{"formula": "rhombohedral Pa2SBr2", "sg": "R-3m", "xc": "r²SCAN+rVV10", "volume per atom [A^3/atom]": 27}
{"formula": "rhombohedral WCo", "sg": "R-3m", "xc": "DFT-r2SCAN", "volume per atom [A^3/atom]": 13}
{"formula": "monoclinic ordered Hf0.5Ti0.5Se2", "sg": "C2/m", "xc": "r²SCAN+rVV10", "volume per atom [A^3/atom]": 24}
{"formula": "tetragonal LuPd5As", "sg": "P4/mmm", "xc": "DFT-r2SCAN", "volume per atom [A^3/atom]": 17}
{"formula": "monoclinic La8RuPd2", "sg": "C2/m", "xc": "DFT-r2SCAN", "volume per atom [A^3/atom]": 33}
{"formula": "tetragonal Sr2CuAu3Zn4", "sg": "P-4m2", "xc": "DFT-r2SCAN", "volume per atom [A^3/atom]": 21}
{"formula": "rhombohedral Sr3Mg2Zn7", "sg": "R-3m", "xc": "DFT-r2SCAN", "volume per atom [A^3/atom]": 22}
{"formula": "WMnRhIr", "sg": "Pmmm", "xc": "DFT-r2SCAN", "volume per atom [A^3/atom]": 14}
{"formula": "tetragonal Y5RuIn4", "sg": "P4/mmm", "xc": "DFT-r2SCAN", "volume per atom [A^3/atom]": 25}
{"formula": "tetragonal La2Sc4Si3O2", "sg": "I4/mmm", "xc": "DFT-r2SCAN", "volume per atom [A^3/atom]": 20}
{"formula": "BaAgCd2F8", "sg": "P-1", "xc": "DFT-r2SCAN", "volume per atom [A^3/atom]": 15}
{"formula": "trigonal PbCeTeO6", "sg": "P-31c", "xc": "DFT-r2SCAN", "volume per atom [A^3/atom]": 16}
{"formula": "ZrZnInAl", "sg": "Pmmm", "xc": "DFT-r2SCAN", "volume per atom [A^3/atom]": 18}
{"formula": "monoclinic RbPdPuTe3", "sg": "P21/m", "xc": "r²SCAN+rVV10", "volume per atom [A^3/atom]": 34}
{"formula": "orthorhombic Mg5ZrZn6", "sg": "Cmmm", "xc": "DFT-r2SCAN", "volume per atom [A^3/atom]": 17}
{"formula": "trigonal KAsP2O8", "sg": "P-3", "xc": "DFT-r2SCAN", "volume per atom [A^3/atom]": 13}
{"formula": "monoclinic VO3H", "sg": "P21/m", "xc": "r²SCAN+rVV10", "volume per atom [A^3/atom]": 10}
{"formula": "orthorhombic CrAm2SbO7", "sg": "Imma", "xc": "r²SCAN+U", "volume per atom [A^3/atom]": 13}
{"formula": "orthorhombic C4H8BrNO2", "sg": "P212121", "xc": "r²SCAN+rVV10", "volume per atom [A^3/atom]": 10, "lab value": "volume = 9.98 Å³/atom (90 K, diffraction)"}
{"formula": "CsTlAg2Br4", "sg": "I222", "xc": "r²SCAN+rVV10", "volume per atom [A^3/atom]": 33}
{"formula": "ScSb2", "sg": "Pnma", "xc": "DFT-r2SCAN", "volume per atom [A^3/atom]": 25}
{"formula": "HfZrTiNi4As4", "sg": "Pm", "xc": "DFT-r2SCAN", "volume per atom [A^3/atom]": 16}
{"formula": "tetragonal FePdAgAu", "sg": "P4mm", "xc": "DFT-r2SCAN", "volume per atom [A^3/atom]": 16}
{"formula": "cubic Ba2ZnPaO6", "sg": "Fm-3m", "xc": "DFT-r2SCAN", "volume per atom [A^3/atom]": 15}
{"formula": "orthorhombic Ba2MgAl", "sg": "Imm2", "xc": "DFT-r2SCAN", "volume per atom [A^3/atom]": 37}
{"formula": "Ti6AlP2", "sg": "P-62m", "xc": "DFT-r2SCAN", "volume per atom [A^3/atom]": 15}
{"formula": "tetragonal VCu5Zn4", "sg": "P4/mmm", "xc": "DFT-r2SCAN", "volume per atom [A^3/atom]": 13}
{"formula": "orthorhombic Ba2Ni3Ge2", "sg": "Pmma", "xc": "DFT-r2SCAN", "volume per atom [A^3/atom]": 21}
{"formula": "hexagonal SrCuSb", "sg": "P-6m2", "xc": "r²SCAN+rVV10", "volume per atom [A^3/atom]": 26}
{"formula": "orthorhombic TaNiPd2", "sg": "Pmmn", "xc": "DFT-r2SCAN", "volume per atom [A^3/atom]": 14}
{"formula": "monoclinic Na4BiInO6", "sg": "C2", "xc": "DFT-r2SCAN", "volume per atom [A^3/atom]": 13}
{"formula": "orthorhombic HfAgZn14", "sg": "Amm2", "xc": "DFT-r2SCAN", "volume per atom [A^3/atom]": 15}